DFT results

According to rVV10, a sheet of MgZnBi (C2/m) (2 layers) has a density of states within about 0.2 eV of the Fermi level of 0.273 states/eV per atom. According to PBEsol, a substitutional Lu impurity at the Y site in YCu4 (I4/mmm, tetragonal) (dopant: Lu, 16.7%) has a density of states within about 0.4 eV of the Fermi level of 0.451 states/eV per atom. As measured, bulk ZrO2 (monoclinic, P21/c) has a smallest direct gap of 5.3 eV (electron energy loss spectroscopy). At the HSE06@PBE level, anatase-type zirconia(110) surface (I41/amd, tetragonal) (film thickness 5.7 Å) shows a computed smallest direct gap of 5.764 eV. According to r²SCAN+D3(BJ), neutral antisite Nb on the Bi sublattice in bismuth niobate (I41/a, tetragonal) (24-atom supercell, referenced to the pure elements) has a formation energy of -1.24 eV. According to r2SCAN, a neutral vacant Fe site in Fe4Rh4Ni5 (P-1, triclinic) (26-atom supercell, referenced to the pure elements) has a formation energy of 2.08 eV. At the PBEsol level, La4As3N (Pm-3m, cubic) shows an elastic Debye temperature of 300.3 K. According to LDA, a substitutional As impurity at the vanadium site in L12 VCo3 (1 out of 8) has a density of states within about 0.4 eV of the Fermi level of 1.055 states/eV per atom. At the HSE06 level, Cr5Ge3C (P63/mcm, hexagonal) shows a density of states within about 0.4 eV of the Fermi level of 0.256 states/eV per atom, a spin polarisation near the Fermi level of -21.64 % and a largest spin moment on one atom of 2.743 μB. At the mBEEF level, Hf2Nb4C3 (C2/m, monoclinic) shows a volume of 14.4 Å³/atom. According to vdW-DF2, Sc substituting for Ca (8-fold site) in Ca4MgAg5 (P4/mmm) (1 in 16) (remark: doubtful: it includes the strain energy of another functional's geometry) has a substitution energy of 0.74 eV. According to PBEsol, the (010) surface of Ca3Pt4Ga2 (C2/m) (6.4 Å film) (remark: doubtful) has a density of states within about 0.2 eV of the Fermi level of 0.447 states/eV per atom. At the HSE06 level, a substitutional Pb impurity at the Pt site (site 2 of 2) in Pt3Ni5 (C2/m, monoclinic) (1 out of 9) (remark: doubtful: the run may have ended in a false, metastable or unconverged electronic or spin state) shows a density of states within about 0.4 eV of the Fermi level of 0.299 states/eV per atom, a spin polarisation near the Fermi level of -19.67 %, a net spin moment of the cell of 16.9 μB and a largest spin moment on one atom of 1.224 μB. Experiment gives MnB4 (C2/m) a volume of 7.33 Å³/atom (diffraction). According to PET-OMat-S (machine-learned potential), manganese tetraboride (Pnnm, orthorhombic) has a volume of 7.2 Å³/atom. At the EAM (force field) level, MoCo2Ni (I-4m2) shows a volume of 12.2 Å³/atom. At the HISS level, Ag2La4HgSn (Pmmm, orthorhombic) shows a computed band gap of 0.00 eV. According to r2SCAN, Fe4RhPd4 (I4/mmm, tetragonal) has a net magnetic moment of 1.69 μB/atom.